Calculated properties

- ZnSnO3 [Amm2]: GW (G0W0@r²SCAN) calculated minimum direct band gap 2.483 eV; vs observed: ZnSnO3 (R-3): band gap = 3.7 eV (powder, optical absorption)
- Heusler HfRu2Sn [Fm-3m]: hybrid DFT (HSE06) (remark: doubtful) calculated minimum direct band gap 0.427 eV